With HSE06@PBE, we obtain for LuYLa₂O₆ (No. 6) a calculated smallest direct gap of 5.614 eV.

Calculations on antifluorite Mg2Ge (Fm-3m) with LDA (remark: doubtful: the gap is so narrow that the bands may be crossed or inverted) yield a calculated smallest direct gap of 0.979 eV. Experimentally, it has a smallest direct gap of 1.6 eV (fluorite, Γ15 to Γ1 transition, from optical spectra).

With PBEsol, we obtain for α-quartz SiO₂ (No. 152) (+2.25% biaxial strain in the (0001) plane) a calculated smallest direct gap of 5.914 eV. Experiment gives unstrained SiO2 (P42/mnm) an optical gap of 8.75 eV (single crystal, 290 K, optical absorption threshold).

Calculations on β-AlGaO₃ (+3.6% biaxial strain in the (010) plane) with PBE yield a calculated smallest direct gap of 2.911 eV. In experiments on AlGaO3 (alloy, R-3c), the band gap is 6.45 eV (film, XPS energy-loss onset).

Calculations on TiSiN2O (Cc) with MS2 yield a calculated smallest direct gap of 2.750 eV.

Calculations on SnHfSr₂O₆ (No. 123) with r2SCAN yield a calculated smallest direct gap of 3.834 eV.

Calculations on ordered Na₀.₅Li₀.₅S (No. 194) (+1.6% uniaxial strain along [1-100], other dimensions held) with PBEsol yield a calculated smallest direct gap of 0.830 eV.

Calculations on ordered Sn₀.₅Si₀.₅O₂ (No. 166) (at 8 GPa) with r²SCAN+rVV10 yield a calculated smallest direct gap of 4.052 eV.

With GW (G₀W₀@LDA), we obtain for CuAu-I Al₀.₅Ga₀.₅As a calculated smallest direct gap of 1.273 eV.

With RPBE, we obtain for HfGeSiN₄ (No. 8) a calculated smallest direct gap of 1.565 eV.

With PBEsol, we obtain for Ge2CO6 (C222) (on the lattice of Si2CO6) a calculated smallest direct gap of 4.112 eV.

Calculations on AlGa₅N₆ (No. 157) with HSE06@PBE yield a calculated smallest direct gap of 3.585 eV.

Calculations on Ti₂CaBaO₆ (No. 160) (on the lattice of BaSrTi2O6) with PBE yield a calculated smallest direct gap of 2.542 eV.

With PBE, we obtain for AlB₂N₃ (No. 186) (+1% biaxial strain in the (0001) plane, other dimensions held) a calculated smallest direct gap of 5.135 eV.

Calculations on Ga2AlP3 (P3m1) (+1% uniaxial strain along [0001]) with PBE0@PBE yield a calculated smallest direct gap of 3.474 eV.

Calculations on Cs2Sn2Cl3Br3 (Pmm2) with HSE06 yield a calculated smallest direct gap of 1.382 eV. Measurements on CsSnCl1.5Br1.5 (alloy, Pm-3m) find a band gap of 2.26 eV (diffuse reflectance).